DFT results

PBE0@PBE predicts that a sheet of 24H-CdI2 (P3m1) (2 layers) has an electron affinity χ of 3.31 eV.
r2SCAN gives chalcopyrite silver indium diselenide a cell volume per atom of 28.1 Å³ per atom. In the lab, AgInSe2 (I-42d) shows a volume of 27.00 Å³/atom (diffraction).
PET-OMat-S (machine-learned potential) gives Ta2WNbMo2C3N3 (Cm) a compression modulus of 324 GPa.
PBE predicts that selenium at the arsenic position in aluminium arsenide (1/16 substitution) has a calculated widest DOS gap near the Fermi level EF of 1.347 eV and a calculated E_LUMO − E_HOMO of 0.000 eV. As measured, undoped AlAs (zinc blende, F-43m) has a band gap of 2.1 eV (photoresponse of surface barrier contact).
MS2 gives a neutral sulfur-on-selenium antisite (site 1 of 2) in ordered CdSe0.5S0.5 (P-4m2) (24-site supercell, all Δμ = 0 relative to the elemental phases) (remark: doubtful: it includes the strain energy of another functional's geometry) an E_f of -0.13 eV.
HSE06 gives a (11-20) slab of SnGe2Se3 (P3m1) (film thickness 8.0 Å) a calculated smallest valence-to-conduction band gap at the same k-point of 1.220 eV.
PBE0@PBE gives a (010) slab of strontium magnesium tetrafluoride (Cmc21) (film thickness 14.7 Å) an electron affinity χ of 0.96 eV.
HSE06@PBE predicts that a 2D sheet of Sb2Se2Te (R3m) (layer count 2) has a calculated energy gap of 0.56 eV.
WC gives a (0001) slab of α-aluminium oxide (film thickness 6.5 Å) an ionization potential of 7.23 eV.
PBE gives a (010) slab of scandium sesquiselenide (Pnma) (film thickness 5.7 Å) a calculated smallest valence-to-conduction band gap at the same k-point of 1.344 eV. In experiments on bulk Sc2Se3 (Fddd), the band gap is 2.13 eV.
PBEsol predicts that silicon at the nitrogen position (next to 1 Ga, 2 Mg and 1 Sn) in SnGaScMgN4 (Pm) (biaxially strained by +3.6% in the ordered crystal's own (100) plane, 1 out of 16) has a total spin magnetic moment of the cell of 1 Bohr magnetons and a max. atomic spin moment ms of 0.214 Bohr magnetons.
SevenNet-l3i5+D3(BJ) (machine-learned potential) gives ZnSnSe2 (R3m) a lowest zone-centre optic mode frequency (negative when imaginary) of 30.58 cm⁻¹.